- Sc2SbAsSe3Te3, 2D sheet: PBEsol calculated band gap 0.92 eV
- B1 muriate of potash: GW (G0W0 from PBE) calculated band gap 8.05 eV [observed: band gap = 8.5 eV (NaCl structure, approximate value)]
- Ir2RhCoAl4 (space group P4/mmm): PBE calculated band gap 0.00 eV
- Pb2HfTiO6 (space group P4/mmm): PBEsol+U calculated band gap 2.16 eV
- M'-YTaO4 (space group P2/c): HSE06@PBE calculated band gap 5.94 eV [observed: optical gap = 5.1 eV (at an unstated temperature, from absorption and luminescence, on a powder)]
- trigonal AlBN2 (space group P3m1, trigonal): HSE06@PBE calculated band gap 5.52 eV
- Ga5Al3S8 (space group P3m1): PBE+D3(BJ) calculated band gap 1.21 eV
- bracewellite (HCrO2): r²SCAN+rVV10 calculated band gap 2.05 eV [observed: HCrO2 (phase not stated): optical gap = 3.0 eV (n-type inner layer of passive film on Cr, pH 8.5 buffer, photocurrent spectroscopy)]